Task: estimate the PBEsol + SOC result for Ca2Au6Ge3 in P-62m.
Answer: plasma energy 3.4 eV, root mean square Fermi speed 0.51 ×10⁶ m/s, states of both spins at Fermi level 0.35 per eV per atom, electron phonon coupling lambda 0.67, transport electron phonon coupling 0.66 and phonon energy below which half of the transport coupling lies 5.7 meV

Q: What does DFT-PBEsol give for Rh7Zn5B3 in Pmma?
A: The plasma energy is 3.8 eV, the root mean square Fermi speed is 0.47 ×10⁶ m/s, the states of both spins at Fermi level is 0.30 per eV per atom, the electron phonon coupling lambda is 0.21, the transport electron phonon coupling is 0.21 and the phonon energy below which half of the transport coupling lies is 17 meV.

Q: What does DFT-r2SCAN give for HfTiN2 in P4/mmm?
A: The plasma energy is 7.9 eV, the root mean square Fermi speed is 0.79 ×10⁶ m/s, the coupling weighted logarithmic mean phonon energy is 23 meV, the coupling weighted root mean square phonon energy is 33 meV, the lambda times mean square phonon energy is 1100 meV² and the phonon energy below which half of lambda lies is 20 meV.

Task: estimate the PBEsol + SOC result for Hf2V3Co in R-3m.
Answer: plasma energy (a) 2.6 eV and plasma energy (c) 3.0 eV

Task: estimate the DFT-r2SCAN result for dimolybdenum carbide in Pbcn.
Answer: plasma energy 4.7 eV, root mean square Fermi speed 0.44 ×10⁶ m/s, states of both spins at Fermi level 0.54 per eV per atom, electron phonon coupling lambda 0.69, transport electron phonon coupling 0.70 and phonon energy below which half of the transport coupling lies 21 meV
In experiments on Mo2C (Pbcn), the electron–phonon coupling constant is 0.51 (polycrystal, by McMillan's formula, inverted McMillan formula).

Q: What does DFT-r2SCAN give for Y3MgRh3Zn2 in Amm2?
A: The plasma energy is 3.6 eV, the root mean square Fermi speed is 0.47 ×10⁶ m/s, the coupling weighted logarithmic mean phonon energy is 12 meV, the coupling weighted root mean square phonon energy is 14 meV, the lambda times mean square phonon energy is 72 meV² and the phonon energy below which half of lambda lies is 12 meV.

Task: estimate the DFT-r2SCAN result for TmCu2Ge2 in I4/mmm.
Answer: plasma energy 4.7 eV, root mean square Fermi speed 0.85 ×10⁶ m/s, states of both spins at Fermi level 0.19 per eV per atom, electron phonon coupling lambda 0.25, transport electron phonon coupling 0.26 and phonon energy below which half of the transport coupling lies 12 meV

Q: What does DFT-r2SCAN give for maldonite (Au2Bi)?
A: The plasma energy is 4.4 eV, the root mean square Fermi speed is 0.87 ×10⁶ m/s, the states of both spins at Fermi level is 0.21 per eV per atom, the electron phonon coupling lambda is 1.08, the transport electron phonon coupling is 1.10 and the phonon energy below which half of the transport coupling lies is 3.5 meV.

Q: What does DFT-r2SCAN give for YSc4Pd5 in P4/mmm?
A: The plasma energy is 5.3 eV, the root mean square Fermi speed is 0.62 ×10⁶ m/s, the states of both spins at Fermi level is 0.53 per eV per atom, the electron phonon coupling lambda is 0.30, the transport electron phonon coupling is 0.35 and the phonon energy below which half of the transport coupling lies is 9.4 meV.

Task: estimate the DFT-r2SCAN result for IrSb in P63/mmc.
Answer: plasma energy (a) 6.8 eV and plasma energy (c) 6.5 eV

Task: estimate the DFT-r2SCAN result for ScZrSnC in P6_3mc.
Answer: plasma energy 3.6 eV, root mean square Fermi speed 0.62 ×10⁶ m/s, states of both spins at Fermi level 0.24 per eV per atom, electron phonon coupling lambda 0.19, transport electron phonon coupling 0.22 and phonon energy below which half of the transport coupling lies 25 meV

Q: What does PBEsol + SOC give for NaCl-type thorium monocarbide?
A: The plasma energy is 3.8 eV, the root mean square Fermi speed is 0.37 ×10⁶ m/s, the coupling weighted logarithmic mean phonon energy is 27 meV, the coupling weighted root mean square phonon energy is 32 meV, the lambda times mean square phonon energy is 910 meV² and the phonon energy below which half of lambda lies is 33 meV.